PBE run on Al4Ga3BN8 (Pm) finished: computed band gap Eg = 3.03 eV
r²SCAN run on Ti2Ta2Ru5Al (No. 38) finished: largest Ru–ligand distance in the first coordination shell = 3.116 Å
LDA run on W3Nb (No. 221) finished: heat of formation = 0.52 eV atom⁻¹
PBE+D3(BJ) run on CdSn2Zn3O6 (No. 25), at 6 gigapascals finished: volume per atom = 12.4 Å³ per atom
PET-OMAD-S (machine-learned potential) run on SrIn2 (No. 194), -2% axial strain in the [1-100] direction finished: volume per atom = 28.4 Å³ per atom
PBE run on HfSn3O8 (No. 47), +3% (010) biaxial strain finished: E_strain = 31.14 meV atom⁻¹, mean biaxial stress (tension positive) = 12.06 GPa
PET-OMAD-S (machine-learned potential) run on SnSi2 (No. 44) finished: heat of formation = 0.11 eV atom⁻¹
HSE06@PBE run on HfSiO4 (P312) finished: computed band gap Eg = 6.38 eV; vs measured: HfSiO4 (amorphous): band gap 6.0 eV
PBE+D3(BJ) run on lithium thiophosphate (No. 121), +0.75% (110) biaxial strain finished: computed band gap Eg = 2.76 eV
PBE0 run on ScCu2InO4 (No. 12), +2% (010) biaxial strain finished: computed lowest direct bandgap = 3.333 eV
PBEsol run on ZrSn3Se8 (No. 166), at the lattice parameters of ZrSn3S8 (remark: doubtful) finished: density of electronic states g(E) within roughly 0.4 eV on either side of the Fermi level = 0.278 states/eV per atom
r²SCAN run on NaAgTe (No. 129) finished: average electron effective mass = 0.13 mₑ
PBE0@PBE run on GaS, sheet, +3% biaxial strain in its plane finished: electron affinity χ = 3.72 eV
MACE-MPA-0 (machine-learned potential) run on Ti2CN (No. 65), applied [001]–[100] shear of +1.2% finished: E_strain = 0.914 meV atom⁻¹, σ_shear = 2.480 GPa
PBEsol run on Ag2Nb4O11 (No. 12) finished: volume per atom = 13.5 Å³ per atom; vs measured: Ag2Nb4O11 (Cc): volume 12.12 Å³/atom (diffraction)
Stillinger-Weber (force field) run on Cd2ZnTe3 (Imm2) finished: arithmetic mean of the Voigt and Reuss shear moduli = 19.94 GPa, E_VRH = 52.21 GPa, VRH Poisson's ratio = 0.310, longitudinal sound velocity vl (polycrystalline) = 3.523 km/s, isotropic aggregate VS = 1.851 km/s, elastic Debye temperature θD = 194.1 K
rVV10 run on ReSSe (No. 187) finished: volume per atom = 19.8 Å³ per atom
PBE+D3(BJ) run on CuInI4 (No. 164), -2.4% (0001) biaxial strain finished: unit-cell parameter a = 3.992 Å, c-axis length = 26.74 Å, density ρ = 6.175 g/cc, average nearest-neighbor distance = 2.913 Å, shortest bond length from Cu to its first coordination sphere = 2.778 Å, largest Cu–ligand distance in the first coordination shell = 2.781 Å
PBEsol run on ordered Hf0.75Zr0.25O2 (No. 38), -1.5% (010) biaxial strain finished: largest Hf–ligand distance in the first coordination shell = 2.076 Å, lattice strain perpendicular to the (010) planes = 1.211 %
HSE06 run on Bi2Sb2Se3STe2 (No. 160) (remark: doubtful: it includes the strain energy of another functional's geometry) finished: energy difference ΔE with respect to the Pm ordered configuration = -2.159 meV atom⁻¹
PET-OMAD-S+D3(BJ) (machine-learned potential) run on SnO2 (P6222) finished: volume per atom = 22.1 Å³ per atom; vs measured: SnO2 (P42/mnm): volume 11.91 Å³/atom (diffraction)
r²SCAN run on Hf2ZrTiSi4 (No. 6) finished: unit-cell parameter a = 5.199 Å, lattice parameter b = 3.741 Å, c-axis length = 6.824 Å, density ρ = 7.612 g/cc, average nearest-neighbor distance = 2.555 Å, lattice parameter β (conventional cell) = 90.30 degrees
HSE06@PBE run on ZrHfO4 (P-4m2), -2% biaxial strain in the (001) plane finished: computed band gap Eg = 6.33 eV
PBEsol run on AgCoAl (No. 107), +1.5% (001) biaxial strain finished: lowest Γ-point phonon frequency excluding acoustic modes (imaginary reported as negative) = 139.2 cm^-1
LDA run on Ge4SnC3 (P3m1), +0.5% biaxial strain in the (0001) plane finished: volume per atom = 15.1 Å³ per atom
PBE+U run on nickel orthotellurate (No. 146) finished: heat of formation = -1.40 eV atom⁻¹; vs measured: formation enthalpy -1265 kJ/mol (powder, 298 K, transpiration vapour pressure)
RPBE run on BaPtPb (No. 187) finished: density of electronic states g(E) within roughly 0.2 eV on either side of the Fermi level = 0.630 states/eV per atom, average band velocity magnitude at EF = 5.543 10⁵ m/s
PET-MAD-S 1.6 (machine-learned potential) run on Li2NbBiO6 (No. 148), -3% (11-20) biaxial strain finished: lowest Γ-point phonon frequency excluding acoustic modes (imaginary reported as negative) = -57.42 cm^-1
r²SCAN+D3(BJ) run on ordered InSe0.5S0.5 (No. 160), uniaxially strained by +1.5% along [0001], zero transverse strain finished: computed band gap Eg = 0.95 eV
r²SCAN run on lanthanum scandate (No. 156), at 8 gigapascals finished: volume per atom = 13.1 Å³ per atom; vs measured: LaScO3 (Pnma) at ambient pressure: volume 13.31 Å³/atom (diffraction)
vdW-DF-C09 run on tetragonal magnesium hydride, at 4 gigapascals finished: average electron effective mass = 0.50 mₑ
PBE run on InGaSe3, two-dimensional structure (remark: doubtful) finished: ionisation energy = 6.19 eV